Computed values

Crystal; Space group; Case; Method; Remark; Formation energy [eV per atom]; observed
tetragonal PdSbSr; I4_1md, No. 109; -; r2SCAN+SOC; doubtful: it includes the strain energy of another functional's geometry; -1.02; -
Ti2Ni-type Hf2Rh; -; -; MACE-MPA-0 (machine-learned potential); -; -0.62; formation enthalpy = -201 kJ/mol, or -0.693 eV per atom (give or take 0.016)
trigonal CaCu2Ge2Sc; P-3m1, No. 164; -; HSE06; doubtful: it includes the strain energy of another functional's geometry; -0.61; -
monoclinic La8P4S2Se; C2/m, No. 12; -; BEEF-vdW; -; -1.74; -
orthorhombic GeOSr3; Imma, No. 74; -; HSE06; -; -1.48; -
GaSiO3; P-31m; -; PBEsol; -; -2.18; -
orthorhombic CPRu2Sc; Cmcm, No. 63; -; vdW-DF2; doubtful: it includes the strain energy of another functional's geometry; -0.48; -
rhombohedral Ga3Pt3Sc; R-3, No. 148; -; PBEsol; -; -0.83; -
monoclinic Ga3In5Se4Te4; Cm, No. 8; 2D sheet, 1 layer; PET-MAD-S 1.6+D3(BJ) (machine-learned potential); -; -0.39; -
Cs2SeS2; Cmc21; -; PBEsol; -; -0.87; -
SrBiAsS6; P312; -; r2SCAN+D3(BJ); -; -0.44; -
Ba4Sr2N3H3; C2/m; -; PBEsol; -; -0.63; -
tetragonal AgAu2Zn; P4/mmm, No. 123; -; HSE06; doubtful: it includes the strain energy of another functional's geometry; -0.17; -
lithium niobate-type magnesium metatitanate; -; -; LDA; doubtful: it includes the strain energy of another functional's geometry; -3.29; MgTiO3 (R-3): formation enthalpy = -1570 kJ/mol (298 K, Kubaschewski's thermochemical tables)
orthorhombic InMgPd6; Cmmm, No. 65; -; PET-OMAD-S (machine-learned potential); -; -0.46; -
Ba2PbSc4O9; R-3m; -; HSE06; -; -3.12; -
SiGe2Sb3Te9; Cm; -; N12; doubtful: it includes the strain energy of another functional's geometry; -0.02; -
Be2MgZnGe4N8; Pm; -; SevenNet-0 (machine-learned potential); -; -0.46; -
tetragonal C4NbTa2W; P4mm, No. 99; -; r2SCAN; -; -0.49; -
Mg3La2Zn3; R3m; -; HSE06; doubtful: it includes the strain energy of another functional's geometry; -0.31; -
tetragonal AlCrMn2; P4/mmm, No. 123; -; r2SCAN+rVV10; doubtful; -0.16; -
monoclinic C5W3Zr3; Cm, No. 8; -; rev-vdW-DF2; doubtful: it includes the strain energy of another functional's geometry; -0.52; -
monoclinic Ge2MnNi4Si4; C2, No. 5; -; PBEsol; -; -0.23; -
tetragonal FePrSi; P4/nmm, No. 129; -; PET-OMat-S (machine-learned potential); doubtful: it relaxed to a cell whose proportions differ from the given one's by over 8%; -0.56; -
SnGe5S6; -; sheet; PBEsol; -; -0.25; -
trigonal Ba6NiPt; P-31c, No. 163; -; HSE06; doubtful: it includes the strain energy of another functional's geometry; -0.27; -
orthorhombic NiTaV2; Ama2, No. 40; -; TPSS; doubtful: it includes the strain energy of another functional's geometry; -0.08; -
monoclinic Ag2S3Se; Cc, No. 9; -; PET-MAD-S 1.6 (machine-learned potential); -; -0.05; -
Sr4Sb2N; I4/mmm; -; PET-OMat-S (machine-learned potential); -; -0.91; -
cubic AlMnRuTi; F-43m, No. 216; -; rev-vdW-DF2; doubtful: it includes the strain energy of another functional's geometry; -0.51; -
rhombohedral HfSe6SnTa; R3, No. 146; -; revTPSS; doubtful: it includes the strain energy of another functional's geometry; -0.82; -
HfPtGe; P-62m; -; r2SCAN; -; -0.91; -